DFT results

PET-OMAD-S (machine-learned potential) gives BaSrAu₂P₂ [P-3m1] a volume per atom of 23.6 A^3/atom.
GGA-PBEsol predicts that Ba₂CrTeO₆ [Fm-3m] (remark: doubtful) has a volume per atom of 13.5 A^3/atom.
HSE predicts that CoCrN₂ [P6₃mc] (remark: doubtful: a missing or small moment may come from starting with too little spin, or none) has a volume per atom of 8.2 A^3/atom.
MACE-MPA-0 (machine-learned potential) gives In3Al2Sb5 [I-4m2] a volume per atom of 33.4 A^3/atom.
GGA-PBEsol predicts that Li₂AlIrO₄ [P2/m] (-2% (100) biaxial strain) has a volume per atom of 8.7 A^3/atom.
HSE predicts that Au [Fm-3m] (-3% biaxial strain in the (111) plane) has a volume per atom of 17.2 A^3/atom. Experiment gives unstrained Au (Fm-3m) a volume of 16.96 Å³/atom (diffraction).
optB86b-vdW gives KInO₂ [R3m] a volume per atom of 14.7 A^3/atom.
SOGGA11 gives CuAl₃ [Pm-3n] a volume per atom of 16.0 A^3/atom.
PET-OMat-S (machine-learned potential) gives BaSrAuAg [F-43m] a volume per atom of 31.9 A^3/atom.
r²SCAN predicts that HfZr₂As₄ [I-42d] has a volume per atom of 19.3 A^3/atom.
GGA-PBEsol predicts that In₄C₂SSe [I-4] has a volume per atom of 21.1 A^3/atom.
GFN1-xTB (tight binding) predicts that Al₃GaP₂As₂ [Amm2] (uniaxial strain ε = -0.8% along [100]) has a volume per atom of 21.7 A^3/atom.
GGA-PBEsol predicts that In6As5Sb [P3m1] has a volume per atom of 29.2 A^3/atom.
vdW-DF3-opt2 gives HfTiNiSi3 [Amm2] a volume per atom of 14.9 A^3/atom.
r²SCAN predicts that RhNi3Zn4 [P4/mmm] has a volume per atom of 12.0 A^3/atom.
PET-OMat-S+D3(BJ) (machine-learned potential) predicts that GaScIn₂N₄ [C2/m] has a volume per atom of 11.6 A^3/atom.
PET-OMat-S (machine-learned potential) predicts that NaGaO₂ [I-42d] (-1% (100) biaxial strain) has a volume per atom of 13.4 A^3/atom. Experimentally, unstrained NaGaO2 (Pna21) has a volume of 13.12 Å³/atom (diffraction).
GGA-PBEsol predicts that V [Pm-3n] has a volume per atom of 13.2 A^3/atom. In the lab, V (Im-3m) shows a volume of 13.94 Å³/atom (diffraction).
MS2 predicts that Ag3Cd [Pm-3m] has a volume per atom of 17.4 A^3/atom.
PET-OMAD-S+D3(BJ) (machine-learned potential) gives GeGaAsS [P3m1] a volume per atom of 21.1 A^3/atom.
rSCAN gives Sr6Pb2SO [Fm-3m] a volume per atom of 31.8 A^3/atom.
HSE gives Mg₃CuO₄ [Pm-3m] a volume per atom of 9.2 A^3/atom.
MACE-MPA-0 (machine-learned potential) predicts that MnFe₂Co₃ [P4/mmm] (+1.2% (110) biaxial strain) has a volume per atom of 11.9 A^3/atom.
r²SCAN predicts that Sc2O2S [C2/c] has a volume per atom of 13.9 A^3/atom. When Sc2O2S (P63/mmc) is measured, the volume is 13.43 Å³/atom (diffraction).